- Sr-Mg-Ag-Al compound Sr2MgAg4Al3 (space group #115): r2SCAN formation energy -0.24 eV per atom
- LiInAs2O7 (space group #5): r2SCAN formation energy -1.65 eV per atom
- Zr10RhSnSb4 (zirconium rhodium tin antimonide) (space group #97): r2SCAN formation energy -0.75 eV per atom
- V3Sb4 (vanadium antimonide) (space group #12): r2SCAN formation energy -0.25 eV per atom
- Ti-Nb-Pt compound TiNbPt2 (space group #123): r2SCAN formation energy -0.81 eV per atom
- Ag8SnSe6 (space group Pmn21): r2SCAN formation energy -0.21 eV per atom; vs measured: formation enthalpy -320.4 kJ/mol (EMF with Ag4RbI5 solid electrolyte)
- Zr-Cu-In compound Zr12CuIn3 (space group #123): r2SCAN formation energy -0.20 eV per atom
- FeHf8Te6 (space group Pmmn): r2SCAN formation energy -0.67 eV per atom
- Ni-Ru compound Ni5Ru (space group #65): r2SCAN formation energy 0.06 eV per atom
- K4Cu3F10 (potassium copper fluoride) (space group #139): r2SCAN formation energy -2.44 eV per atom
- CrSbBr6 (space group #5): r2SCAN+U+rVV10 formation energy -0.80 eV per atom
- TlIn2AcI6 (space group R3): r2SCAN+rVV10 formation energy -1.00 eV per atom
- TbAgCr2O8 (terbium silver chromium oxide) (space group #119): r2SCAN formation energy -2.11 eV per atom
- Sc2Co5NiB2 (scandium cobalt nickel boride) (space group #127): r2SCAN formation energy -0.32 eV per atom
- Ni7ZnP2 (nickel zinc phosphide) (space group #139): r2SCAN formation energy -0.39 eV per atom
- Ta-V-Ir compound Ta3V3Ir2 (space group #25): r2SCAN formation energy -0.48 eV per atom